Simulation summary

Calculations on Y₅FeRh₄H₃₀ in R3̄m, no. 166 with GGA-PBEsol yield a ρ of 5.05 g/cm^3 and a Fermi-level density of states of 0.08 per eV per atom.
Calculations on BiSbSe₃ in P2₁/m, no. 11 with r2SCAN+rVV10 yield a compression modulus of 28 GPa.
With a learned potential, on a structure that the potential relaxed and DFT didn't, we obtain for Mn₂Be₁₄Al₃ in P6̄m2, no. 187 a volume after relaxation with a machine-learning interatomic potential instead of DFT of 9.18 A^3/atom, a MLIP formation energy (MLIP-relaxed structure, no DFT relaxation) of -0.104 eV/atom and a ML-potential decomposition energy (negative if stable, structure relaxed by the potential and not by DFT) of -5 meV atom⁻¹.
Calculations on Cu₅AuSn₂ in Pmm2, no. 25 with r²SCAN yield a ρ of 10.44 g/cm^3, an energy above the lowest-energy combination of other phases of 61 meV atom⁻¹, an E_coh per atom of 3.66 eV/atom and a Fermi-level density of states of 0.24 per eV per atom.
With r²SCAN, we obtain for Sr₃ZrO₅ in Immm, no. 71 a formation energy from the elements of -3.2 eV/atom.
With r2SCAN+U, we obtain for Li₂MnC₂O₇F in P1̄, no. 2 a magnetic moment of 0.0 Bohr magnetons per atom.
Calculations on the Hf₃TaSb₄(31̄2̄1) surface in R3, no. 146 with r²SCAN yield a specific surface energy of 1.1 J m-2.
Calculations on BiOS in P1̄, no. 2 with r2SCAN+rVV10 yield a formation energy from the elements of -1.0 eV/atom.
Calculations on CoPt₂IrTe₆ in R3m, no. 160 with r2SCAN+rVV10 yield a volume per atom of 23 A^3/atom.
With rev-vdW-DF2, we obtain for ScSn₂SbS₆ in P1, no. 1 a magnetic moment of 0.0 Bohr magnetons per atom.
In experiments on TaON (P21/c), the volume is 10.76 Å³/atom (diffraction). Calculations on beta-tantalum oxynitride in P2₁/c, no. 14 with HSE yield a volume per atom of 11 A^3/atom.
Calculations on GdZn₃O₄ in P1̄, no. 2 with r²SCAN yield a magnetic moment of 0.0 Bohr magnetons per atom.
Calculations on the (331) surface of MnCoRhAs in F-43m with r²SCAN yield a specific surface energy of 1.4 J m-2.
With r²SCAN, we obtain for HfAlC in P6₃mc, no. 186 a magnetic moment of 0.0 Bohr magnetons per atom.
Calculations on ZrMnB₄ in Pbam, no. 55 with r²SCAN yield a shear modulus G of 205 GPa and a Young modulus of 474 GPa.
Calculations on Cu2ZnSiTe4 in Pmn21 with r2SCAN+rVV10 yield a volume per atom of 26 A^3/atom.
Calculations on OsO2 in P42/mnm with r²SCAN yield a magnetic moment of 0.0 Bohr magnetons per atom.
With r2SCAN+rVV10, we obtain for the Li₂Pd(OH)₆(101̄1) surface in P3̄, no. 147 a specific surface energy of 0.5 J m-2.
With r2SCAN+U, we obtain for FeInMoO₆ in P2₁, no. 4 a compression modulus of 95 GPa.
Calculations on Os₄Ir₂B₅ in P6₃/mmc, no. 194 with r²SCAN yield a magnetic moment of 0.0 Bohr magnetons per atom.
When TaB (Cmcm) is measured, the density is 14.3 g/cm³ (given as specific gravity). Calculations on CrB-type tantalum monoboride (nonmagnetic calculation) with r²SCAN yield a ρ of 14.18 g/cm^3, an E_coh per atom of 7.96 eV/atom and a Fermi-level density of states of 0.204 per eV per atom.
Calculations on Mg₂Sc₂Se₅ in P2/m, no. 10 with r2SCAN+rVV10 yield a volume per atom of 22 A^3/atom.
Calculations on KMnCoGa2P in P4/nmm with r²SCAN yield a magnetic moment of 0.0 Bohr magnetons per atom.
Calculations on Nd₅Co₇BH₉ in P4/nmm, no. 129 (double counting: fixed, bands: r2scan, kelvin: 600) with r2SCAN+DMFT at 600 K with a fixed double counting, paramagnetic (remark: 4f levels left out; 4f moments left out) yield a PM-state E_gap (DMFT) of 0.0 eV, a largest long-lived local moment along one axis in paramagnetic DMFT of 0.99 μB and a maximum root-mean-square z component of the instantaneous local moment in DMFT of 1.65 μB.
With r2SCAN+U, we obtain for Mg₇Mn₅V₄O₁₆ in P4mm, no. 99 a formation energy from the elements of -2.5 eV/atom.
Calculations on MgTaSbO₆ in P3, no. 143 with r2SCAN+rVV10 yield a volume per atom of 11 A^3/atom.
Calculations on Nb₃WC₄ in R3̄m, no. 166 with r²SCAN yield a shear modulus G of 189 GPa and a Young modulus of 474 GPa.
Calculations on Zn₂OTe in Cm, no. 8 with r2SCAN+rVV10 yield a magnetic moment of 0.0 Bohr magnetons per atom.
With r2SCAN+rVV10, we obtain for the orthorhombic erbium cobaltite(1 1 2) surface (nonmagnetic calculation) (remark: 4f levels left out) a VBM depth below vacuum of 5.7 eV.
With r2SCAN+rVV10, we obtain for TiSbSe₃ in Pnma, no. 62 a ρ of 5.52 g/cm^3, an E_coh per atom of 4.00 eV/atom and a Fermi-level density of states of 0.116 per eV per atom.
With SCAN, we obtain for ZrAuTl in F4̄3m, no. 216 a computed energy gap of 0.6 eV.
With r²SCAN, we obtain for BaMn₂P₂ in I4/mmm, no. 139 a ρ of 4.82 g/cm^3, an energy above the lowest-energy combination of other phases of -225 meV atom⁻¹ and an E_coh per atom of 4.10 eV/atom.